First-principles data

[AM05+SOC] NdS (space group Fm-3m, No. 225): D(E) averaged from about 0.2 eV below to about 0.2 eV above E_F = 4.736 states/eV per atom, average v_F = 0.558 10⁵ m/s, maximum atom-resolved spin moment = 3.334 μ_B
[GGA-PBEsol] PbCuS2 (space group P4/mmm): E_f = -0.10 eV atom⁻¹
[LDA] Sn2Si6C7Ge (space group P3m1, No. 156), +2.4% isotropic strain within the (0001) plane: D(E) averaged from about 0.4 eV below to about 0.4 eV above E_F = 0.089 states/eV per atom, avg. in-plane stress (+ = tension) = 7.830 GPa
[GGA-PBE] Cu2NiAg (space group F-43m, No. 216): E_f = 0.16 eV atom⁻¹
[GGA-PBE] CdHfAs2 (space group R3m, No. 160), at 1 GPa: lattice parameter along the a axis = 4.403 Å, c = 20.04 Å, mass per unit volume = 6.525 g/cm^3, average distance from each atom to its closest neighbor = 2.566 Å, mean distance between the arsenic site and the 4 closest atoms = 2.638 Å
[GGA-PBEsol] BiFeO3 (space group R3m, No. 160), at 8 GPa: volumetric strain = -7.568 %
[GGA-PBE] NbZrO4 (space group P-4m2, No. 115), +1% isotropic strain within the (100) plane: D(E) averaged from about 0.2 eV below to about 0.2 eV above E_F = 0.654 states/eV per atom, strain-induced change in total energy = 1.552 meV atom⁻¹, avg. in-plane stress (+ = tension) = 2.478 GPa
[GGA-PBE] Sn2Si3C2Ge3 (space group R3m): volume per atom = 19.6 Å3/atom
[GGA-PBE] MgZn2S3 (space group Cm), Cm order (remark: doubtful: it includes the strain energy of another functional's geometry): E − E(Imm2 ordering) = 3.248 meV atom⁻¹
[GGA-PBE] Cs4ZnCl6 (space group Im-3m, No. 229): calculated band gap E_g = 3.77 eV
[GGA-PBEsol] HfMoN2 (space group P-6m2, No. 187): K_0 = 262 GPa
[MACE-MPA-0 (machine-learned potential)] ZrNbCN (space group P4/mmm, No. 123): volume per atom = 11.8 Å3/atom
[LDA] Al3Ta3N8 (space group P-6, No. 174), at 10 GPa: calculated smallest direct gap = 1.593 eV
[GGA-PBE] CoPd (space group Pm, No. 6): magnetic moment = 1.07 μB/atom [experiment: CoPd (Fm-3m): saturation moment per atom = 1.16 μB (extrapolated to 0 K and infinite field, magnetic induction)]
[PBE+D3(BJ)] BiNbSe4 (space group P2/m), +4.5% biaxial strain in the (100) plane: D(E) averaged from about 0.2 eV below to about 0.2 eV above E_F = 0.231 states/eV per atom, strain-induced change in total energy = 32.74 meV atom⁻¹, avg. in-plane stress (+ = tension) = 4.505 GPa
[r²SCAN] ordered In0.5Ga0.5As (space group P3m1, No. 156), +0.8% isotropic strain within the (0001) plane: strain-induced change in total energy = 1.414 meV atom⁻¹, avg. in-plane stress (+ = tension) = 1.087 GPa
[PET-MAD-S 1.6 (machine-learned potential)] ordered Sn0.125Si0.375Ge0.5 (space group P-4m2, No. 115), uniaxial [001] strain of -0.8% (remark: without LO-TO splitting): highest Γ-point phonon frequency = 397 cm-1
[B3LYP] Si3N4 (space group Fd-3m), on the lattice of Ge3N4: calculated smallest direct gap = 4.536 eV [experiment: unstrained Si3N4 (γ, spinel, Fd-3m): band gap = 5.05 eV]
[MACE-MPA-0 (machine-learned potential)] TiCo2Ta (space group P4/mmm, No. 123) (remark: not the ground state; without LO-TO splitting): highest Γ-point phonon frequency = 208 cm-1
[GGA-PBE] Ru2CoPtSi8 (space group P4mm): mass per unit volume = 6.356 g/cm^3, average distance from each atom to its closest neighbor = 2.403 Å, lattice parameter along the a axis = 3.840 Å, c = 12.06 Å, mean distance between the platinum site and the 8 closest atoms = 2.518 Å
[mBJ] ScGa2In3N6 (space group C2/m, No. 12), uniaxial [001] strain of +3%, laterally clamped: directionally averaged hole effective mass (harmonic mean) = 0.702 m₀
[GGA-PBEsol] PtNiSi2 (space group P4mm, No. 99): frequency of the lowest Γ-point optical mode (negative values denote imaginary frequencies) = 132.3 cm-1
[GGA-PBEsol] MgNi3O4 (space group R-3m), -2.4% biaxial strain in the (11-20) plane: magnetic moment = 0.00 μB/atom
[GGA-PBE] KBaAu2Al2 (space group Cm, No. 8): mean distance between the barium site and the 16 closest atoms = 3.669 Å
[GGA-PBE] ordered Zn0.5Hg0.5S0.75Se0.25 (space group Pmm2, No. 25), uniaxial [100] strain of -0.8%: maximum distance from Se to its first-shell neighbors = 2.671 Å, average strain perpendicular to the loading direction = 0.270 %
[GGA-PBE] CsLaSi4 (space group Pmmm, No. 47): calculated band gap E_g = 0.00 eV
[HSE06@PBE] SiO2 (space group I-4, No. 82), +1.5% isotropic strain within the (110) plane: calculated band gap E_g = 7.33 eV [experiment: unstrained SiO2 (quartz, P3121): band gap = 9.0 eV (approximate)]
[GGA-PBEsol] RuCoAl2 (space group P4/mmm, No. 123): volume per atom = 12.4 Å3/atom
[PBE+D3] ordered Hg0.5Mg0.5Se0.5Te0.5 (space group Pmm2, No. 25): volume per atom = 30.7 Å3/atom
[GGA-PBEsol] ordered Ge0.5Si0.5O2 (space group Cmmm, No. 65), +3% isotropic strain within the (001) plane: frequency of the lowest Γ-point optical mode (negative values denote imaginary frequencies) = 189.3 cm-1, ⟨ε_∞⟩ = 3.962
[HSE06@PBE] Sn4S5Se3 (space group Cm), Cm order with 33% unlike pairs: calculated smallest direct gap = 1.266 eV [experiment: SnS1.25Se0.75 (alloy, P-3m1): optical gap = 1.71 eV (300 K, piezoreflectance)]
[PBE0@PBE] Ga3Te2Se, free-standing 2D crystal, +1.5% in-plane biaxial strain: calculated band gap E_g = 2.65 eV